Ba2LaTaS6 (barium lanthanum tantalum sulfide) in R-3; MACE-MPA-0+D3(BJ) (machine-learned potential); volume 26.7 Å³/atom
intermetallic Cs4CuAu2Ag in Pmm2; MACE-MPA-0 (machine-learned potential); volume 43.3 Å³/atom
ordered Sn0.25Si0.25Ge0.5 in P-4m2; DFT (PBEsol); volume 24.6 Å³/atom
ZnS (zinc sulfide) in P6_3mc; SevenNet-0 (machine-learned potential); volume 20.2 Å³/atom; vs measured: ZnS (4-layer polytype, P63mc): volume 19.81 Å³/atom (diffraction)
NiCu3 in P4/mmm; EAM (force field); volume 11.7 Å³/atom
Cs2MgH4 (cesium magnesium hydride) in I4/mmm, -1.2% biaxial strain in the (100) plane; PBEsol+D3; volume 17.9 Å³/atom; vs measured: unstrained Cs2MgH4 (Pnma): volume 23.59 Å³/atom (diffraction)
CaWSe4 in I41/a; DFT (PBEsol); volume 26.8 Å³/atom
alpha-quartz silica, at 1.5 GPa; TPSS; volume 13.0 Å³/atom; vs measured: SiO2 (P3221) at ambient pressure: volume 12.56 Å³/atom (diffraction)
RhCu2Al4 in Cmmm; vdW-DF3-opt1; volume 14.2 Å³/atom
K3Ag3Sb2 in R-3m; rev-vdW-DF2; volume 31.1 Å³/atom
Ga6Se5S in P3m1; HSE06+D3(BJ); volume 23.1 Å³/atom
intermetallic Co4CuAgAl2 in Cmmm; DFT (PBEsol) (remark: doubtful: it relaxed to a cell whose proportions differ from the given one's by over 8%); volume 12.0 Å³/atom
SrSiO3 (strontium metasilicate) in R-3; rigid-ion Morse (force field); volume 12.2 Å³/atom; vs measured: SrSiO3 (C2/c): volume 14.87 Å³/atom (293 K, diffraction)
Ta2NbSi (tantalum niobium silicide) in Ama2, -1% biaxial strain in the (010) plane; DFT (PBEsol); volume 16.1 Å³/atom
ordered Sn0.2Ge0.8 in R3m; MS2; volume 25.3 Å³/atom
Cu2HgS4Si in Pc; r2SCAN meta-GGA; volume 19.3 Å³/atom
Cs2KLuCl6 (cesium potassium lutetium chloride) in Fm-3m; optB88-vdW; volume 33.5 Å³/atom
Bi2BrI3P2Te4 in Cm; rVV10; volume 34.9 Å³/atom
ordered In0.5Ga0.5N in P3m1; HSE06 hybrid DFT; volume 13.4 Å³/atom
intermetallic V3W5 in Im-3m; N12; volume 14.7 Å³/atom
ordered BaS0.25Se0.75 in Cmmm, +2.4% biaxial strain in the (100) plane; PET-OMAD-S+D3(BJ) (machine-learned potential); volume 34.1 Å³/atom
intermetallic Sc2RhNi in P4/mmm; MACE-MPA-0 (machine-learned potential); volume 16.4 Å³/atom
intermetallic Mg2YNi2 in I4/mmm; PET-OMat-S (machine-learned potential); volume 18.3 Å³/atom
As2PSc6Se3 in C2/m; DFT (PBEsol); volume 19.4 Å³/atom
BiAlTe3 (bismuth aluminum telluride) in P2_1/m; PET-OMAD-S (machine-learned potential); volume 30.7 Å³/atom
intermetallic Ag2Ga3 in P-3m1; DFT (PBEsol); volume 18.3 Å³/atom
intermetallic Ir2Rh2Cu in Cm; PET-OMat-S (machine-learned potential); volume 13.8 Å³/atom
MgO (magnesium oxide) in P4_2/mnm; r2SCAN meta-GGA; volume 12.3 Å³/atom; vs measured: MgO (Fm-3m): volume 9.35 Å³/atom (300 K, diffraction)
AlSnGe2C3N in Pm; HISS; volume 12.4 Å³/atom
TaSe2 (tantalum diselenide) in R-3m; rVV10; volume 23.2 Å³/atom; vs measured: TaSe2 (P63/mmc): volume 21.58 Å³/atom (diffraction)
HfSSe3Sn in P3m1, at 1 GPa; HSE06+D3; volume 24.2 Å³/atom
BiIn2LaS3Te in Pm; r²SCAN+SOC; volume 30.2 Å³/atom